Computed values

| Formula | Space group | Case | lab value | Method | Remark | Result |
|---|---|---|---|---|---|---|
| GaVNi2 | Fm-3m | - | a = 5.806 Å (diffraction) | BEEF-vdW | - | lattice parameter a 5.830 Å |
| β-GaS | - | - | Debye temperature 215 K (hexagonal) | vdW-DF-cx | - | longitudinal sound speed c_l 3.95 km s⁻¹; S-wave velocity V_S 2.35 km s⁻¹; T_D 254 K |
| AlOCl | Pmmn | - | formation enthalpy -794.8 kJ/mol (powder, 298 K, solution calorimetry) | PBE0 | - | formation energy from the elements -2.51 eV/atom |
| rhombohedral Sm | - | - | - | r2SCANh | in its own antiferromagnetic order; 4f moments left out | net magnetic moment μ 0.00 μB/atom |
| PbO | P4/nmm | - | static permittivity 25.9 (tetragonal, 298 K) | r2SCAN0 | - | static dielectric constant ε_0 13.6 |
| GdFe3(BO3)4 | R32 | - | - | r2SCAN+rVV10 | - | formation energy from the elements -2.44 eV/atom |
| cubic RbBH4 | F-43m | - | - | r2SCAN0 | - | calculated minimum direct energy gap 8.40 eV |
| orthorhombic TiYO3 | - | - | - | B3LYP | the highest of several in any direction | long-wavelength LO phonon frequency ω_LO 683 cm^-1 |
| B1 SrS | - | - | zone-centre TO phonon 185 cm⁻¹ | vdW-DF-cx | - | TO(Γ) frequency 189 cm^-1 |
| ZnCs2Ge3Se8 | P212121 | - | - | rev-vdW-DF2 | - | formation energy from the elements -0.64 eV/atom |
| tetragonal WSrO4 | - | on the r2SCAN structure | - | r2SCAN0 | - | calculated minimum direct energy gap 7.16 eV |
| α-Fe2O3 | - | - | saturation moment per atom 0.002 μB (α (hematite), in a saturating field, along perpendicular to [111], weak ferromagnetic moment of canted antiferromagnet) | vdW-DF3-opt2 | in its own antiferromagnetic order | net magnetic moment μ 0.00 μB/atom |
| chalcopyrite ZnGeAs2 | - | - | - | PBE0 | - | second-order elastic constant C33 110 GPa; second-order elastic constant C44 57.1 GPa; second-order elastic constant C66 55.4 GPa |
| double perovskite WMgBa2O6 | Fm-3m | on the r2SCAN structure | - | G0W0 from HSE06 | - | calculated band gap 5.07 eV |
| KB3O5 | P21/c | - | K2B6O10 (phase not stated): formation enthalpy -1107.4 kcal/mol (polycrystal, 298 K, solution calorimetry) | PET-MAD (a learned potential that was trained on r2SCAN), at its own relaxed structure and not DFT's | - | formation energy from the elements -2.60 eV/atom |
| SmK3As2S8 | C2/c | - | band gap 2.2 eV (UV/vis/NIR spectroscopy) | r2SCAN0 | 4f levels left out | calculated minimum direct energy gap 3.99 eV |